Computed values

Experiment gives PbSnO3 (phase not stated) at ambient pressure a density of 8.1 g/cm³. Calculations on lead metastannate (PbSnO₃) (space group R3̄) (under an applied pressure of 3 GPa) with r2SCAN yield a lattice constant a of 5.433 Å, a lattice constant c of 18.41 Å, a density of 7.915 g/cm³, a mean distance to the nearest neighbour of 2.101 Å, a shortest distance from Sn to its first shell of neighbours of 2.057 Å and a longest distance from Sn to its first shell of neighbours of 2.070 Å.
With r2SCAN, we obtain for Pb2CdSnTe4 (space group R3m) (+1% uniaxial strain along [0001]) a lattice constant a of 4.504 Å, a lattice constant c of 44.49 Å, a density of 7.369 g/cm³ and a mean transverse strain of -0.320 %.
Experimentally, unstrained VSe2 (CdI2 type, P-3m1) has a = 3.355, c = 6.134 Å. Calculations on 1T-vanadium diselenide (ε_[0001] = -2%, uniaxial) with r2SCAN+D3(BJ) yield a lattice constant a of 3.412 Å, a lattice constant c of 5.958 Å, a density of 5.776 g/cm³, a mean distance to the nearest neighbour of 2.488 Å, a shortest distance from V to its first shell of neighbours of 2.488 Å and a longest distance from V to its first shell of neighbours of 2.488 Å.
Calculations on Hf₃CO₂ (space group Immm) (+2% (001) biaxial strain) with r2SCAN yield a lattice constant a of 3.243 Å, a lattice constant b of 4.592 Å, a density of 13.08 g/cm³, a mean distance to the nearest neighbour of 2.251 Å, a shortest distance from O to its first shell of neighbours of 2.308 Å and a strain normal to the (001) plane of -2.648 %.
With r2SCAN, we obtain for LiZn₂GaAl (space group I4̄m2) a lattice constant a of 3.802 Å, a lattice constant c of 12.00 Å, a density of 4.487 g/cm³ and a mean distance to the nearest neighbour of 2.593 Å.
With r2SCAN, we obtain for InGaAl₂Sb₄ (space group P4̄m2) a lattice constant a of 4.429 Å, a lattice constant c of 12.52 Å, a density of 4.905 g/cm³, a mean distance to the nearest neighbour of 2.695 Å, a shortest distance from Ga to its first shell of neighbours of 2.680 Å and a longest distance from Ga to its first shell of neighbours of 2.680 Å.
Calculations on HfZr₃Se₆Te₂ (space group P3m1) with r2SCAN+D3(BJ) yield a lattice constant a of 3.823 Å, a lattice constant c of 25.39 Å, a density of 6.104 g/cm³, a mean distance to the nearest neighbour of 2.718 Å, a shortest distance from Te to its first shell of neighbours of 2.877 Å and a longest distance from Te to its first shell of neighbours of 2.904 Å.
With r2SCAN, we obtain for Rh2AgZn3 (space group P4/mmm) a lattice constant a of 3.063 Å, a lattice constant c of 8.948 Å, a density of 10.08 g/cm³ and a mean distance to the nearest neighbour of 2.588 Å.
As measured, unstrained SrZrN2 (R-3m) has a = 3.373, c = 17.676 Å (powder X-ray diffraction). With HSE06, we obtain for SrZrN₂ (space group R3̄m) (+1.2% (0001) biaxial strain) a lattice constant a of 3.403 Å, a lattice constant c of 17.63 Å, a density of 5.826 g/cm³, a mean distance to the nearest neighbour of 2.376 Å, a shortest distance from Sr to its first shell of neighbours of 2.644 Å and a longest distance from Sr to its first shell of neighbours of 2.644 Å.
Calculations on CuAl₂Se₄ (space group I4̄2m) with r2SCAN yield a lattice constant a of 5.297 Å, a lattice constant c of 11.66 Å, a density of 4.398 g/cm³ and a mean distance to the nearest neighbour of 2.401 Å.
Calculations on Cu3PSSe3 (space group Cm) with r2SCAN yield a lattice constant a of 7.630 Å, a lattice constant b of 7.693 Å, a lattice constant c of 6.527 Å, a density of 5.205 g/cm³, a mean distance to the nearest neighbour of 2.234 Å and a β of the conventional cell of 125.2 °.
With r2SCAN, we obtain for Al₂TeSe₄ (space group I4/m) (-1% (001) biaxial strain) a lattice constant a of 7.611 Å, a lattice constant c of 6.384 Å, a density of 4.467 g/cm³, a mean distance to the nearest neighbour of 2.472 Å, a shortest distance from Te to its first shell of neighbours of 2.836 Å and a longest distance from Te to its first shell of neighbours of 2.836 Å.
With r2SCAN, we obtain for Cs₂SeCl₄Br₂ (space group I4/mmm) (-3% (001) biaxial strain) a lattice constant a of 7.343 Å, a lattice constant c of 10.60 Å, a density of 3.756 g/cm³, a mean distance to the nearest neighbour of 2.738 Å, a shortest distance from Cl to its first shell of neighbours of 2.423 Å and a longest distance from Cl to its first shell of neighbours of 2.423 Å.
Measurements on CuInSe2 (I-42d) find a = 5.789, c = 11.612 Å (chalcopyrite, 298 K) and a density of 5.77 g/cm³ (chalcopyrite). Calculations on chalcopyrite copper indium diselenide (space group I4̄2d) with r2SCAN yield a lattice constant a of 5.803 Å, a lattice constant c of 11.67 Å, a density of 5.683 g/cm³, a mean distance to the nearest neighbour of 2.472 Å, a shortest distance from Cu to its first shell of neighbours of 2.422 Å and a longest distance from Cu to its first shell of neighbours of 2.422 Å.
With PBEsol, we obtain for Ti₃Mn₂Fe (space group P4/mmm) (-1.5% (001) biaxial strain) a lattice constant a of 2.889 Å, a lattice constant c of 8.896 Å, a density of 6.919 g/cm³, a mean distance to the nearest neighbour of 2.522 Å, a shortest distance from Fe to its first shell of neighbours of 2.522 Å and a longest distance from Fe to its first shell of neighbours of 2.522 Å.
With r2SCAN, we obtain for W3Cr (space group Fm-3m) a lattice constant a of 6.196 Å, a density of 16.85 g/cm³ and a mean distance to the nearest neighbour of 2.683 Å.
Calculations on PbZn3TeSe3 (space group Pm) with HSE06 yield a lattice constant a of 6.201 Å, a lattice constant b of 4.224 Å, a lattice constant c of 8.442 Å, a density of 5.811 g/cm³, a mean distance to the nearest neighbour of 2.544 Å and a β of the conventional cell of 97.00 °.
Calculations on KNaMg₂P₂ (space group P4mm) with PBEsol yield a lattice constant a of 4.356 Å, a lattice constant c of 7.236 Å, a density of 2.088 g/cm³ and a mean distance to the nearest neighbour of 2.799 Å.
Calculations on Cs₂PdF₆ (space group P3̄m1) (under an applied pressure of 10 GPa) with r2SCAN yield a lattice constant a of 5.871 Å, a lattice constant c of 4.532 Å, a density of 5.968 g/cm³, a mean distance to the nearest neighbour of 2.111 Å, a shortest distance from F to its first shell of neighbours of 1.904 Å and a longest distance from F to its first shell of neighbours of 1.904 Å.
When unstrained AgInS2 (I-42d) is measured, a = 5.879, c = 11.204 Å (single crystal, powder X-ray diffraction). When unstrained AgInS2 (chalcopyrite, I-42d) is measured, the density is 5 g/cm³ (low-temperature form). Calculations on tetragonal silver indium sulfide (-1.5% (001) biaxial strain) with r2SCAN yield a lattice constant a of 5.804 Å, a lattice constant c of 11.59 Å, a density of 4.881 g/cm³, a mean distance to the nearest neighbour of 2.495 Å, a shortest distance from S to its first shell of neighbours of 2.477 Å and a longest distance from S to its first shell of neighbours of 2.547 Å.
With r2SCAN, we obtain for Pt₃Ga (space group R3̄m) a lattice constant a of 5.527 Å, a lattice constant c of 6.767 Å, a density of 18.22 g/cm³, a mean distance to the nearest neighbour of 2.763 Å and a mean distance from Ga to its 12 nearest neighbours of 2.763 Å.
Calculations on ZnN₆ (space group C2) with r2SCAN yield a lattice constant a of 10.97 Å, a lattice constant b of 5.633 Å, a lattice constant c of 7.184 Å, a density of 2.516 g/cm³, a mean distance to the nearest neighbour of 1.279 Å and a β of the conventional cell of 117.4 °.
As measured, MoSe2 (R3m) has a = 3.292, c = 19.392 Å (3R). As measured, MoSe2 (hexagonal, P63/mmc) has a density of 6.9 g/cm³ (298 K). With r2SCAN+D3(BJ), we obtain for 3R-MoSe2 (space group R3m) a lattice constant a of 3.304 Å, a lattice constant c of 19.48 Å, a density of 6.869 g/cm³ and a mean distance to the nearest neighbour of 2.525 Å.
Calculations on Cu₂ZrP₂ (space group P3̄m1) with r2SCAN yield a lattice constant a of 3.800 Å, a lattice constant c of 6.158 Å, a density of 6.043 g/cm³, a mean distance to the nearest neighbour of 2.373 Å, a shortest distance from P to its first shell of neighbours of 2.295 Å and a longest distance from P to its first shell of neighbours of 2.687 Å.
Calculations on LaY₃Sb₂Se₂ (space group Pm) with r2SCAN yield a lattice constant a of 7.419 Å, a lattice constant b of 4.310 Å, a lattice constant c of 7.466 Å, a density of 5.958 g/cm³, a mean distance to the nearest neighbour of 2.988 Å and a β of the conventional cell of 109.5 °.
Experimentally, YAl2 (Fd-3m) has a density of 3.933 g/cm³ (X-ray density). With r2SCAN, we obtain for YAl2 (space group P6/mmm) a lattice constant a of 4.515 Å, a lattice constant c of 3.580 Å, a density of 3.755 g/cm³, a mean distance to the nearest neighbour of 2.792 Å, a shortest distance from Y to its first shell of neighbours of 3.162 Å and a longest distance from Y to its first shell of neighbours of 3.580 Å.
With r2SCAN, we obtain for InScAl3N5 (space group R3m) (-2.4% uniaxial strain along [0001]) a lattice constant a of 3.260 Å, a lattice constant c of 39.25 Å, a density of 4.285 g/cm³, a mean distance to the nearest neighbour of 1.925 Å, a shortest distance from Sc to its first shell of neighbours of 2.022 Å and a longest distance from Sc to its first shell of neighbours of 2.102 Å.
Calculations on GaAl2N3 (space group I4/mmm) (+1.6% biaxial strain in the (001) plane) with r2SCAN yield a lattice constant a of 2.947 Å, a lattice constant c of 12.16 Å, a density of 5.212 g/cm³, a mean distance to the nearest neighbour of 2.006 Å, a shortest distance from Ga to its first shell of neighbours of 2.060 Å and a longest distance from Ga to its first shell of neighbours of 2.084 Å.
In the lab, unstrained NbP2 (C2/m) shows a density of 5.392 g/cm³ (X-ray). Calculations on niobium diphosphide (NbP₂) (space group C2/m) (-1% (001) biaxial strain) with r2SCAN yield a lattice constant a of 8.784 Å, a lattice constant b of 3.262 Å, a lattice constant c of 7.575 Å, a density of 5.397 g/cm³, a mean distance to the nearest neighbour of 2.452 Å and a shortest distance from P to its first shell of neighbours of 2.192 Å.
With HSE06, we obtain for Sn₆SiO₈ (space group F4̄3m) (under an applied pressure of 10 GPa) a lattice constant a of 9.839 Å, a density of 6.056 g/cm³, a mean distance to the nearest neighbour of 1.915 Å, a shortest distance from Si to its first shell of neighbours of 1.617 Å, a longest distance from Si to its first shell of neighbours of 1.617 Å and a change in volume of -14.82 %.
Calculations on Sn₂SiS₂Se₄ (space group P3m1) with HSE06+D3 yield a lattice constant a of 3.633 Å, a lattice constant c of 18.74 Å, a density of 5.004 g/cm³, a mean distance to the nearest neighbour of 2.563 Å, a shortest distance from S to its first shell of neighbours of 2.425 Å and a longest distance from S to its first shell of neighbours of 2.559 Å.
Experiment gives unstrained HfN (Fm-3m) a density of 14 g/cm³ (theoretical density). Experiment gives unstrained HfN (fcc, Fm-3m) a = 4.518 Å. Calculations on delta-hafnium nitride (ε_[111] = -0.8%, uniaxial) with r2SCAN yield a lattice constant a of 4.521 Å, a density of 13.84 g/cm³, a mean distance to the nearest neighbour of 2.261 Å, a shortest distance from Hf to its first shell of neighbours of 2.261 Å, a longest distance from Hf to its first shell of neighbours of 2.261 Å and a mean transverse strain of 0.252 %.